1. Zr2Pt2Te3Se5 in Pm, uniaxial [010] strain of +1.6%: r2SCAN+rVV10 length of lattice vector a 6.640 Å, cell parameter along the b axis 3.914 Å, c-axis lattice parameter 11.90 Å, mass density 7.246 g/cc, avg. NN distance rNN 2.658 Å, smallest first-neighbour distance of platinum 2.569 Å
2. Ca2N2S in C2/c: HSE06 (remark: doubtful) calculated band gap Eg 0.4 eV
3. MoTi3NiSi7 in Pmm2: r2SCAN mass density 4.506 g/cc, avg. NN distance rNN 2.397 Å, length of lattice vector a 2.818 Å, cell parameter along the b axis 9.720 Å, c-axis lattice parameter 6.658 Å, avg. NN distance at the Ti site (8 neighbors) 2.662 Å
4. UCuP2 in I4/mmm, +1.5% biaxial strain in the (001) plane: HSE06 magnetization M 0.5 μ_B/atom [measured: unstrained UCuP2 (I4/mmm): saturation moment per atom = 0.245 μB (single crystal, magnetisation)]
5. TiCo2CuAl2 in Amm2: PBEsol electronic DOS in a window of about ±0.2 eV centered on the Fermi energy 0.503 states/eV per atom
6. LN-type zinc metatitanate, uniaxial [0001] strain of +3.6%: HSE06+BSE exciton binding energy (lowest direct state) 0.519 eV, optical gap (lowest bright exciton) 4.218 eV, refractive index at λ = 589 nm from the Bethe–Salpeter equation 2.409
7. Ba2CaMnO6 in Fm-3m: r2SCAN length of lattice vector a 8.250 Å, mass density 5.509 g/cc, avg. NN distance rNN 2.112 Å
8. ZnCuAl4O8 in F-43m, at a pressure of 2 GPa: mBEEF electronic DOS in a window of about ±0.4 eV centered on the Fermi energy 0.223 states/eV per atom, spin polarisation in the vicinity of the Fermi level -97.60 %, maximum local spin moment 0.653 μB
9. CrCo4Ga3 in P4/mmm, at a pressure of 8 GPa: PET-OMat-S (machine-learned potential) average volume per atom 11 A^3/atom
10. SnPtS4 in P-4m2: vdW-DF3-opt2 calculated direct band gap 1.538 eV
11. Hg2STe in Pmc21: r2SCAN average volume per atom 31 A^3/atom
12. Ba4Au2BiP in Pmmm, under +1.12% shear between [001] and [010]: PBEsol E_strained − E_unstrained 0.246 meV atom⁻¹, shear stress component 0.217 GPa
13. InAl5As3P3 in P3m1: PBEsol effective mass of electrons 0.33 mₑ
14. C18H10Cl2O2S2 in P-1: LDA (remark: doubtful: it includes the strain energy of another functional's geometry) heat of formation -0.1 eV per atom
15. Ti3IrNi3Si5 in R3m, +1% biaxial strain in the (0001) plane: r2SCAN average volume per atom 15 A^3/atom
16. AlGeTe3 in P21/m: PBEsol heat of formation -0.2 eV per atom
17. Sc4CSeS2 in P-1: r2SCAN mass density 4.058 g/cc, avg. NN distance rNN 2.454 Å, length of lattice vector a 7.178 Å, cell parameter along the b axis 7.266 Å, c-axis lattice parameter 7.325 Å
18. L10 CoPt in P4/mmm, magnetic moments in a 120° spiral: PBEsol magnetization M 0.0 μ_B/atom [measured: CoPt (P4/mmm): net moment = 1.2 μB/atom]
19. Cr2NiAu in P4/mmm: PBEsol average volume per atom 13 A^3/atom
20. MnZnGa4O8 in F-43m, +2% biaxial strain in the (111) plane, other dimensions held: HSE06 maximum local spin moment 4.544 μB
21. Ni2Cu5 in R-3m: r2SCAN average volume per atom 11 A^3/atom
22. BiSbSe3 in C2/m: LDA bulk modulus K 44 GPa
23. Nb2Hf2S7Te in Pm: r2SCAN+D3(BJ) avg. NN distance at the Hf site (6 neighbors) 2.575 Å
24. CrMnPt6 in P4/mmm: WC calculated band gap Eg 0.0 eV